OFR2 predicts that N<sub>4</sub>Th<sub>3</sub> (space group R-3m, rhombohedral) has a volume per atom of 16.6 A^3/atom. Experimentally, it has a volume of 16.96 Å³/atom (diffraction).
SCAN predicts that K<sub>2</sub>O<sub>5</sub>Si<sub>2</sub> (space group Cc, monoclinic) has a volume per atom of 15.1 A^3/atom. In experiments on K2O5Si2 (Cc), the volume is 15.15 Å³/atom (150 K, diffraction).
r2SCAN+D3 gives CsTe<sub>3</sub>TmZn (space group Cmcm, orthorhombic) a volume per atom of 35.0 A^3/atom. Experiment gives it a volume of 34.86 Å³/atom (153 K, diffraction).
LAK gives IrO<sub>2</sub> (space group P4<sub>2</sub>/mnm, tetragonal) a volume per atom of 10.9 A^3/atom. In the lab, IrO2 (P42/mnm) shows a volume of 10.68 Å³/atom (diffraction).
HSE gives demicheleite-(Cl) (BiClS) a volume per atom of 28.3 A^3/atom. In the lab, it shows a volume of 25.79 Å³/atom (diffraction).
r²SCAN gives Nb5Si3 (space group I4/mcm) a volume per atom of 16.1 A^3/atom. Measurements on Nb5Si3 (I4/mcm) find a volume of 16.03 Å³/atom (diffraction).
rev-vdW-DF2 predicts that argyrodite-type Ag<sub>7</sub>AsS<sub>6</sub> has a volume per atom of 20.6 A^3/atom. When Ag7AsS6 (P213) is measured, the volume is 20.52 Å³/atom (diffraction).
vdW-DF3-opt2 gives Ba<sub>3</sub>Se<sub>7</sub>Th (space group Imm2, orthorhombic) a volume per atom of 31.1 A^3/atom.
r2SCAN+D3 gives NaO<sub>10</sub>Te<sub>4</sub>Y (space group P4<sub>2</sub>/nbc, tetragonal) a volume per atom of 16.6 A^3/atom. Experimentally, it has a volume of 16.82 Å³/atom (298 K, diffraction).
PET-OMat (a learned potential that was trained on PBE), at its own relaxed structure and not DFT's gives B2 AlCo (space group Pm-3m, cubic) a volume per atom of 11.6 A^3/atom.
LDA gives F<sub>3</sub>In (space group R-3c, rhombohedral) a volume per atom of 13.6 A^3/atom. Measurements on F3In (R-3c) find a volume of 15.19 Å³/atom (diffraction).
vdW-DF3-opt2 predicts that strontiofluorite (F<sub>2</sub>Sr) has a volume per atom of 16.1 A^3/atom. Experimentally, it has a volume of 16.26 Å³/atom (diffraction).
AM05 predicts that Cs<sub>2</sub>HgS<sub>8</sub>Sn<sub>3</sub> (space group P2<sub>1</sub>2<sub>1</sub>2<sub>1</sub>, orthorhombic) (remark: it relaxed far from the starting structure) has a volume per atom of 34.2 A^3/atom. In experiments on it, the volume is 30.25 Å³/atom (293 K, diffraction).
r2SCAN+D3 predicts that bertrandite Be<sub>4</sub>H<sub>2</sub>O<sub>9</sub>Si<sub>2</sub> has a volume per atom of 8.7 A^3/atom. In the lab, it shows a volume of 8.94 Å³/atom (diffraction).
PBE0 gives spinel Fe<sub>2</sub>GeO<sub>4</sub> a volume per atom of 10.7 A^3/atom. As measured, it has a volume of 10.63 Å³/atom (diffraction).
revPBE predicts that C15 ZrFe2 (space group Fd-3m) has a volume per atom of 14.8 A^3/atom. In the lab, it shows a volume of 14.83 Å³/atom (diffraction).
B3LYP gives epsilon-FeSi (space group P2<sub>1</sub>3, cubic) a volume per atom of 11.7 A^3/atom.
r2SCAN+D4 gives RbBi2 (space group Fd-3m) a volume per atom of 36.7 A^3/atom.
GGA-PBE predicts that AlCTi<sub>2</sub> MAX phase has a volume per atom of 14.0 A^3/atom.
HSE gives defect chalcopyrite HgIn<sub>2</sub>Te<sub>4</sub> a volume per atom of 36.1 A^3/atom. In experiments on HgIn2Te4 (I-4), the volume is 33.81 Å³/atom (diffraction).
OFR2 predicts that B1 AsPr has a volume per atom of 27.4 A^3/atom. In the lab, it shows a volume of 26.96 Å³/atom (diffraction).
GGA-PBEsol gives Al<sub>2</sub>Li<sub>3</sub> (space group R-3m, rhombohedral) a volume per atom of 15.9 A^3/atom.
rVV10 predicts that CuSe3Br (space group Pmna) has a volume per atom of 26.1 A^3/atom. Experiment gives CuSe3Br (Pmna) a volume of 24.80 Å³/atom (diffraction).
HSE predicts that PbCuAsS3 (space group Pmn21) has a volume per atom of 23.5 A^3/atom. When it is measured, the volume is 22.44 Å³/atom (diffraction).
r²SCAN predicts that YInO3 (space group P63cm) has a volume per atom of 14.0 A^3/atom. Experiment gives it a volume of 13.86 Å³/atom (diffraction).
r2SCAN-L gives CoP2 (space group P21/c) a volume per atom of 13.2 A^3/atom.
revPBE+D3 gives B1 CTi a volume per atom of 9.7 A^3/atom. Experiment gives it a volume of 10.13 Å³/atom (diffraction).
AM05 predicts that O<sub>11</sub>Pr<sub>2</sub>Te<sub>4</sub> (space group C2/c, monoclinic) has a volume per atom of 15.7 A^3/atom. In the lab, it shows a volume of 15.30 Å³/atom (diffraction).
r²SCAN predicts that δ-CsI<sub>3</sub>Pb (space group Pnma, orthorhombic) has a volume per atom of 46.6 A^3/atom. Measurements on it find a volume of 47.46 Å³/atom (295 K, diffraction).
RPBE gives Fe<sub>4</sub>O<sub>5</sub> (space group Cmcm, orthorhombic) a volume per atom of 10.2 A^3/atom. In experiments on it, the volume is 9.94 Å³/atom (diffraction).
revTPSS gives Mo2S3 (space group P21/m) a volume per atom of 16.3 A^3/atom. In the lab, it shows a volume of 16.48 Å³/atom (diffraction).
HSEsol predicts that α-ILiO<sub>3</sub> has a volume per atom of 12.8 A^3/atom. In the lab, ILiO3 (P63) shows a volume of 13.44 Å³/atom (diffraction).